Computed values

According to r2SCAN+SOC, Ti_Sc (12-fold site) in ZnSc₆Te₂ [P-62m] (1/18 substitution) has an electronic DOS in a window of about ±0.4 eV centered on the Fermi energy of 1.017 states/eV per atom.
According to r2SCAN+SOC, Hf substituting for Nb (7-fold site) in Nb3B4 [C2/m] (1 in 15) (remark: doubtful: it includes the strain energy of another functional's geometry) has a substitution energy of -0.21 eV.
At the HSE06 hybrid DFT level, CuPd₂Mg [Fm-3m] shows an electronic DOS in a window of about ±0.2 eV centered on the Fermi energy of 0.133 states/eV per atom.
According to HISS+SOC, Hg₂CdS₃ [I-4m2] has a computed VBM–CBM gap of 1.31 eV.
According to DFT-LDA, a (010)-oriented surface of InPt₂SrSb [P2₁/m] (9.0 Å thick layer) (remark: doubtful: it includes the strain energy of another functional's geometry) has a surface energy γ of 0.96 J m⁻².
At the HISS level, a (111)-oriented surface of Rh₃Pu [Pm-3m] (9.1 Å thick layer) shows a computed VBM–CBM gap of 0.00 eV. Experiment gives bulk Rh3Pu (AuCu3 type, Pm-3m) a band gap of 0 eV (metallic, no gap).
At the r2SCAN meta-GGA level, neutral Inᵢ in In₈RhSc₂ [P4/mmm] (33-atom host supercell, chemical potentials taken from the elemental phases) shows a defect formation energy of 2.29 eV.
At the HSE06 hybrid DFT level, a (010)-oriented surface of monoclinic wolframite NbScO₄ (5.7 Å thick layer) shows an electron affinity (EA) of 3.26 eV.
According to MS1, Nb substituting for Ru in FeSi-type RuSi [P213] (1 in 16) (remark: doubtful: it includes the strain energy of another functional's geometry) has a substitution energy of 1.18 eV.
At the HSE06 hybrid DFT level, neutral Vac_Al (site 1 of 3) in Al₄Ga₃InAs₈ [C2] (32-atom host supercell, chemical potentials taken from the elemental phases) (remark: doubtful: it includes the strain energy of another functional's geometry) shows a defect formation energy of 4.60 eV.
At the AM05 level, YCu3O4 [Pm-3n] shows an electronic DOS in a window of about ±0.4 eV centered on the Fermi energy of 0.396 states/eV per atom.
At the DFT (PBEsol) level, sulvanite Cu3VS4 [P-43m] shows a volume per atom of 18.7 Å^3/atom. Measurements on it find a volume of 19.59 Å³/atom (diffraction).
According to r2SCAN meta-GGA, a (11-20)-oriented surface of Zn₂SrP₂ [P-3m1] (6.1 Å thick layer) has a computed smallest valence-to-conduction band gap at the same k-point of 1.162 eV. When bulk Zn2SrP2 (P-3m1) is measured, the smallest direct gap is 1.89 eV (powder, diffuse reflectance).
According to HSE06 hybrid DFT, S substituting for Se (next to 2 Cd and 2 Zn) in Cd2Hg2ZnSe5 [I-4m2] (20% S) has a computed widest DOS gap near the Fermi level E_F of 0.761 eV and a computed energy of the lowest unoccupied state relative to the highest occupied state of 0.761 eV.
According to DFT-LDA, Cd_In in Ga₅InP₆ [R3] (1/4 substitution) (remark: doubtful: it includes the strain energy of another functional's geometry) has a substitution energy of 0.94 eV.
At the r2SCAN meta-GGA level, CoCeSb₂ [P4/nmm] (remark: doubtful) shows a formation energy from the elements of -0.66 eV atom⁻¹.
According to DFT (PBEsol), InAu₃Sc₄ [C2/m] has a volume per atom of 19.6 Å^3/atom.
According to r2SCAN meta-GGA, the (100) surface of Zn4O3S [I-42m] (11.9 Å film) has an IP of 4.83 eV.
At the r2SCAN+D3(BJ)-ATM level, Sb_Zn (4-fold site) in Ga₂Zn₃Si₃N₈ [Cmm2] (1/6 substitution) (remark: doubtful: the run may have ended in a false, metastable or unconverged electronic or spin state) shows a net μ_spin per cell of 0.000 μB and a max. atomic spin moment m_s of 0.000 μB.
According to DFT (PBEsol), AuPdO₂ [P6₃/mmc] has an electronic DOS in a window of about ±0.4 eV centered on the Fermi energy of 0.587 states/eV per atom.
According to r2SCAN meta-GGA, a neutral Si interstitial in Mg2IrSi2 [P4/mbm] (40-atom cell) has an electronic DOS in a window of about ±0.4 eV centered on the Fermi energy of 0.168 states/eV per atom.
According to WC, neutral Vac_Te (site 2 of 2) in a sheet of Mo₅Se₈Te₂ (30-atom supercell) (remark: doubtful) has an IP of 5.17 eV.
According to PBE0@PBE, the (010) surface of Ge6TeSe5 [Cm] (5.9 Å film) has a computed smallest valence-to-conduction band gap at the same k-point of 2.280 eV.
According to MS1, Rh_Ti (3-fold site) in Ti₈C₅ [R-3m] (1/16 substitution) has an electronic DOS in a window of about ±0.4 eV centered on the Fermi energy of 0.497 states/eV per atom.